| Formula | Symmetry | Method | Average volume per atom [A^3/atom] | experiment |
|---|---|---|---|---|
| Ca5As3 | P63/mcm | r²SCAN+rVV10 | 25.9 | - |
| HfCrSn2 | P4/nmm | r²SCAN | 20.7 | - |
| BeMn3O4 | I-42m | HSE06 | 11.1 | - |
| Ba2ScCrN4 | P-1 | r²SCAN | 16.9 | - |
| Ba2GeSiP4 | C2/c | r²SCAN | 25.4 | - |
| Na2Mn9SiO12 | P3m1 | r²SCAN+U | 13.2 | - |
| Zr2PtSb4 | P21/m | r²SCAN+rVV10 | 22.8 | - |
| CrNbRuSe6 | C2/m | r²SCAN+rVV10 | 21.1 | - |
| Hf3Ni4Bi4 | I-42m | r²SCAN | 21.0 | - |
| La3Ag3Al2 | Cm | r²SCAN | 24.8 | - |
| LiTi2N3 | Cmcm | r²SCAN | 11.1 | - |
| olivine-type beryllium aluminium oxide | - | r²SCAN | 8.1 | volume = 8.14 Å³/atom (diffraction) |